HfVN2 (P-6m2) was studied in PBEsol, where its density equals 10.82 g/cm^3, its average nearest-neighbor distance ⟨d_NN⟩ equals 2.121 Å, its a-axis lattice constant equals 2.934 Å, its c lattice constant equals 5.299 Å and its mean bond length between the V site and its 6 nearest neighbours equals 2.091 Å.
Tl2CdGeTe4 (I-42m) (-2% uniaxial strain along [001]) was studied in PBE, where its V/N equals 33.7 Å³/atom. When unstrained Tl2CdGeTe4 (I-42m) is measured, the volume is 31.08 Å³/atom (175 K, diffraction).
In2S3 (indium sulfide) (R-3c) was studied in WC (remark: doubtful: the gap is so narrow that the bands may be crossed or inverted), where its calculated bandgap energy equals 0.13 eV. Experimentally, In2S3 (β, I41/amd) has a band gap of 2.1 eV (indirect).
Pb5SSe2Te2 (R3m) ((0001)-plane biaxial strain: -1.2%) was studied in HSE06, where its calculated bandgap energy equals 0.59 eV.
TaW3 (Ama2) (uniaxially strained by +2.25% along [001]) was studied in EAM (force field), where its strain energy per atom equals 6.997 meV per atom and its stress along the uniaxial loading direction (positive for tension) equals 5.913 GPa.
Within PBE0@PBE, HfOS (hafnium oxysulfide) (P2_13) ((001)-plane biaxial strain: -0.75%) is found to have a calculated lowest direct band-gap energy E_dir of 5.544 eV.
Within r2SCAN, Pb3CdTe4 (Imma) is found to have a V/N of 33.3 Å³/atom.
CdAg (Pm-3m) was studied in r2SCAN, where its V/N equals 18.8 Å³/atom. Experimentally, it has a volume of 18.46 Å³/atom (diffraction).
Na2TaNbO6 (R3) was studied in PBEsol, where its effective mass of electrons equals 0.65 m_e.
Within GFN1-xTB (tight binding), MoSSe (P-6m2) (under uniaxial strain of +3% in the [11-20] direction, other dimensions fixed) (remark: doubtful: it relaxed to a cell whose proportions differ from the given one's by over 8%) is found to have an effective mass of electrons of 0.81 m_e.
Within HSE06@PBE, chalcopyrite lithium gallium telluride is found to have a calculated bandgap energy of 2.45 eV. In experiments on it, the band gap is 2.41 eV (chalcopyrite, single crystal, 298 K).
LuIn3 (Pm-3m) was studied in vdW-DF-cx (remark: doubtful), where its ⟨v_F⟩ equals 7.411 10⁵ m/s.
PtFe3 (P4/mmm) (in the MnFe3 lattice) was studied in PBE, where its ⟨v_F⟩ equals 2.796 10⁵ m/s, its spin polarization near E_F equals -55.09 % and its largest atomic spin magnetic moment equals 2.663 Bohr magnetons. Experiment gives unstrained PtFe3 (Pm-3m) an ordered moment of 2.7 μB (for Fe).
Within PBEsol, Hf2SnGeO8 (Immm) (-1.2% uniaxial strain along [100]) is found to have a static dielectric constant of 18.6.
Within PBEsol, CdHgZn2S4 (P3m1) (under biaxial strain of +3% in the (0001) plane, other dimensions fixed) is found to have a calculated lowest direct band-gap energy E_dir of 0.588 eV.
Re3MoO12 (Im-3m) was studied in MACE-MPA-0 (machine-learned potential), where its V/N equals 13.8 Å³/atom.
KTlI2 (P-3m1) was studied in r2SCAN (remark: without LO-TO splitting), where its highest-frequency Γ mode without LO–TO splitting equals 116 cm^-1.
K2NaAsCl6 (Fm-3m) (at 1 GPa) was studied in r2SCAN, where its effective mass of electrons equals 0.55 m_e.
Pb2ZrSnO6 (Cm) was studied in PBE, where its formation energy equals -1.95 eV/atom.
Mn2Fe2CoNi3 (P4mm) was studied in PBEsol, where its largest atomic spin magnetic moment equals 2.394 Bohr magnetons.
Within r2SCAN+rVV10, rock-salt NaBr (Fm-3m) (+3% uniaxial strain along [001]) is found to have a strain energy per atom of 2.089 meV per atom and a stress along the uniaxial loading direction (positive for tension) of 1.133 GPa.
Within PBE, HgNI (P2_1/c) (under 4 GPa) is found to have a calculated lowest direct band-gap energy E_dir of 0.579 eV.
TiSiO4 (F-43m) (on the lattice of ZrSiO4) was studied in GW (G₀W₀@LDA), where its calculated bandgap energy equals 6.16 eV.
Within PBE, Ce2ZnZrO6 (Fm-3m) is found to have a magnetic moment of 0.20 μB per atom.
MnCoPtNi (Pmmm) ((100)-plane biaxial strain: -2.25%) was studied in WC, where its DOS near E_F (about ±0.2 eV) equals 1.085 states/eV per atom, its ⟨v_F⟩ equals 2.614 10⁵ m/s, its spin polarization near E_F equals 32.33 % and its largest atomic spin magnetic moment equals 2.770 Bohr magnetons.
InGaP2 (P3m1) (+1% uniaxial strain along [11-20]) was studied in GFN1-xTB (tight binding), where its V/N equals 24.3 Å³/atom.
Within PBE, GePb3 (P-4m2) is found to have a formation energy of 0.27 eV/atom.
ordered InP0.8As0.2 (I-4) was studied in GFN1-xTB (tight binding), where its lowest ω_opt(Γ) (< 0 if imaginary) equals 58.74 cm^-1.
Within PBEsol, Co5Ag2Cu (P3m1) is found to have a V/N of 12.2 Å³/atom.
Within PBEsol, Pb2HfTiO6 (P4mm) is found to have a lowest ω_opt(Γ) (< 0 if imaginary) of 34.63 cm^-1 and a one-third of the trace of the high-frequency dielectric tensor of 6.554.
Within RPBE, Cs2ClI (R-3m) (remark: without LO-TO splitting) is found to have a highest-frequency Γ mode without LO–TO splitting of 88 cm^-1.
rock-salt BaTe (Fm-3m) was studied in PW91, where its V/N equals 44.0 Å³/atom. Measurements on BaTe (Fm-3m) find a volume of 42.62 Å³/atom (diffraction).